Simulation summary

When Ga₄In₃P₇ (R3m, #160) is calculated with PET-OMat-S (machine-learned potential), the lowest optical phonon at the zone centre (negative if imaginary) is 34.77 cm⁻¹.

When Ti₃Si₃N₈ (R3, #146) is calculated with PET-OMat-S (machine-learned potential) (remark: without LO-TO splitting), the highest zone-center phonon frequency is 855 cm-1.

We ran PBE+D3 on ordered InOBr₀.₅I₀.₅ (P4mm, #99) and found that its volume is 21.5 Å³/atom.

When AlGeSiO₆ (P2, #3) (+1.6% biaxial strain in the (001) plane, other dimensions held) is calculated with DFT (LDA), the density of states within about 0.2 eV of the Fermi level is 0.750 states/eV per atom and the mean in-plane stress, positive in tension is 3.346 GPa.

When Br₂Cl₃F₃ (Cm, #8) (+0.75% biaxial strain in the (001) plane) is calculated with HSE06@PBE, the calculated band gap is 3.09 eV.

When FeHfNO (R3m, #160) is calculated with rSCAN (remark: doubtful: it includes the strain energy of another functional's geometry), the formation energy is -1.68 eV/atom.

We ran MACE-MPA-0 (machine-learned potential) on skutterudite rhodium triantimonide and found that its volume is 25.7 Å³/atom. Experiment gives it a volume of 24.59 Å³/atom (diffraction).

When BaTiV2O8 (I-4m2) (at 3 GPa) is calculated with DFT (LDA), the lattice constant a is 7.133 Å, the lattice constant c is 6.011 Å, the density is 4.507 g/cm³, the mean distance to the nearest neighbour is 1.806 Å, the shortest distance from Ti to its first shell of neighbours is 2.105 Å and the longest distance from Ti to its first shell of neighbours is 2.174 Å.